Calculated properties

1. C₁₆H₁₂N₈S₂ (P-1, no. 2): r²SCAN+D3(BJ)-ATM average volume per atom 10.3 Å³/atom; vs experiment: volume = 10.72 Å³/atom (153 K, diffraction)
2. WIr₃ (Pm-3m, no. 221): rev-vdW-DF2 average volume per atom 14.6 Å³/atom; vs experiment: WIr3 (P63/mmc): volume = 14.35 Å³/atom (diffraction)
3. Na2ReF6 (P-3m1): SevenNet-0+D3(BJ) (machine-learned potential) average volume per atom 13.0 Å³/atom
4. SrCaMgH₆ (P3m1, no. 156): PET-MAD-S 1.6 (machine-learned potential) average volume per atom 11.3 Å³/atom